Computed values

According to DFT-PBEsol, the (100) facet of FePd8 (I4/mmm) (thickness t = 8.2 Å) has a magnetization M of 0.65 Bohr magnetons per atom. At the DFT-r2SCAN level, the (010) surface of ZnInGeAs3 (Cm) (6.1 Å film) shows a calculated smallest valence-to-conduction band gap at the same k-point of 0.474 eV. According to rVV10, Sb_P in CrPS4 (C2/m) (substitution level 1/6) has a total magnetic moment per cell of 18 μB and a largest atomic spin magnetic moment of 2.721 μB. According to r²SCAN+rVV10, Si8SeS3 (Cm) has an average volume per atom of 21.6 A^3/atom. At the DFT-PBEsol level, a neutral Y vacancy in Y4FeGa12 (Im-3m) (34-atom cell) (remark: doubtful) shows a density of electronic states g(E) within roughly 0.4 eV on either side of the Fermi level of 0.435 states/eV per atom and a total magnetic moment per cell of 2.703 μB. At the DFT-r2SCAN level, Cu_Pt in Nb6PtAg (Pm-3) (substitution level 1/4) shows a density of electronic states g(E) within roughly 0.4 eV on either side of the Fermi level of 1.008 states/eV per atom. According to DFT-PBEsol, neutral Pb_S in MgPb2S2Se (P-3m1) (supercell size: 24 atoms, reference: pure elements) has a defect formation enthalpy ΔHf of 3.73 eV. At the DFT-r2SCAN level, Pb_Y in M'-YTaO4 (P2/c) (substitution level 1/4) shows a cell parameter a of 5.136 Å, a b-axis length of 5.565 Å, a lattice parameter c of 5.304 Å, an average distance from the dopant site to its 8 nearest neighbors of 2.456 Å and a relative variation of the volume per atom of 2.390 %. At the DFT-HSE06 level, Hf2ZrTiO8 (P-42m) shows a calculated width of the largest electronic gap close to EF of 5.167 eV and a calculated energy separation between the highest filled and lowest empty states of 5.167 eV. According to SevenNet-l3i5+D3(BJ) (machine-learned potential), O substituting for F in Cs2RbGaF6 (Fm-3m) (1 in 18) has an energy of substitution of 4.00 eV. According to PBEsol+DMFT, Hf4Nb2Al3C3 (C2/c) has a maximum long-time d-shell magnetic moment in the paramagnetic phase of 0.064 μB and a largest instantaneous d-shell magnetic moment of 1.691 μB. According to DFT-HSE06, Si_Mg in chalcopyrite MgGeP2 (substitution level 1/8) (remark: doubtful) has a calculated width of the largest electronic gap close to EF of 0.882 eV. Measurements on undoped MgGeP2 (sphalerite, F-43m) find a band gap of 2.0 eV. At the r²SCAN+rVV10 level, the (001) facet of TiTa2Ge3Si3 (C2) (thickness t = 20.0 Å) shows a density of electronic states g(E) within roughly 0.2 eV on either side of the Fermi level of 0.465 states/eV per atom. At the DFT (LDA) level, a (10-10) surface slab of Hf6ZnSn2 (approximately 13 Å thick, indexed in the ordered unit cell, with In on the outermost Sn sites) (remark: doubtful: the average over energy may be far from the value at the Fermi level itself, and can even change the other way) shows a density of electronic states g(E) within roughly 0.2 eV on either side of the Fermi level of 1.247 states/eV per atom. At the DFT-r2SCAN level, neutral V_Fe in cubic SrFeO3 (supercell of 35 atoms) shows an average outward relaxation of the first-neighbor shell around the defect of 0.195 Å and a maximum atomic displacement in the host lattice of 0.198 Å. According to DFT-HSE06, Cd_Zn in Nb4ZnSnC2 (P-6m2) (substitution level 1/4) has an energy of substitution of 0.20 eV. At the N12 level, the (100) facet of Y2ScAu2 (P4/mbm) (thickness t = 11.9 Å) (remark: doubtful: it includes the strain energy of another functional's geometry) shows a surface energy of 1.36 J m-2. According to DFT-HSE06, Ge substituting for C (site 3 of 5) in WTi2Si2C5 (R3m) (1 in 20) has a density of electronic states g(E) within roughly 0.4 eV on either side of the Fermi level of 0.234 states/eV per atom. At the r²SCAN+D3(BJ) level, Li_Cd in double perovskite Ba2CdWO6 (Fm-3m) (substitution level 1/4) shows a largest atomic spin magnetic moment of 0.046 μB. At the DFT-r2SCAN level, the (101) facet of Nb5VW4 (P4/mmm) (thickness t = 6.3 Å) shows a surface energy of 3.34 J m-2. According to PET-MAD-S 1.6 (machine-learned potential), ordered In0.6Ga0.4As0.6Sb0.4 (Imm2) has a VRH shear modulus G of 27.25 GPa, an E_Hill of 69.59 GPa, a Poisson's ratio (Voigt–Reuss–Hill average) of 0.277, a theoretical Vickers hardness (Hv, empirical model) of 4.115 GPa, a polycrystalline longitudinal elastic wave velocity vl of 3.994 km s⁻¹ and a shear sound speed (polycrystalline) of 2.218 km s⁻¹. According to DFT-PBEsol, La_Ba in Ba2Zn6Sn3 (P31m) (substitution level 1/6) has a density of electronic states g(E) within roughly 0.4 eV on either side of the Fermi level of 0.296 states/eV per atom. At the DFT-r2SCAN level, neutral V_O in TaNO (I41md) (supercell of 30 atoms) shows a maximum atomic displacement in the host lattice of 0.113 Å. At the r²SCAN+D4 level, GaAl3BAs5 (R3m) shows an average volume per atom of 20.9 A^3/atom. According to MS-PBEl, the (110) facet of MgTa4Rh5 (P4/mmm) (thickness t = 8.2 Å) has a WF of 4.40 eV. At the MACE-MPA-0 (machine-learned potential) level, neutral Zn_Ir in ZnIrF6 (R-3) (supercell size: 32 atoms, reference: pure elements) shows a defect formation enthalpy ΔHf of -1.69 eV. According to HSEsol, the (100) facet of Ag8In (I4/mmm) (thickness t = 13.0 Å) has a calculated energy band gap of 0.00 eV. According to DFT-HSE06, In6Ga6As11P (Amm2) has a shear sound speed (polycrystalline) of 2.356 km s⁻¹ and a Debye temperature ΘD from the average sound velocity of 262.0 K. According to HSE03, neutral Ca_Ba (site 1 of 3) in ordered Ba0.75Ca0.25 (C2/m) (supercell of 32 atoms) has a density of electronic states g(E) within roughly 0.4 eV on either side of the Fermi level of 1.498 states/eV per atom. According to vdW-DF-C09, the (100) facet of perovskite YRuO3 (thickness t = 11.6 Å) has a calculated energy band gap of 0.00 eV. Measurements on bulk YRuO3 (Pnma) find a band gap of 0.07 eV (temperature dependence of resistivity). According to HISS, Al27Cu2Ni16 (Cm) (middle dopant–dopant configuration) (remark: doubtful: it includes the strain energy of another functional's geometry) has a binding energy Eb of the defect pair (negative for attraction) of 0.014 eV. At the DFT-HSE06 level, neutral V_Ta in GaTaO4 (Pnc2) (supercell size: 24 atoms, reference: pure elements) (remark: doubtful: it includes the strain energy of another functional's geometry) shows a defect formation enthalpy ΔHf of 18.40 eV.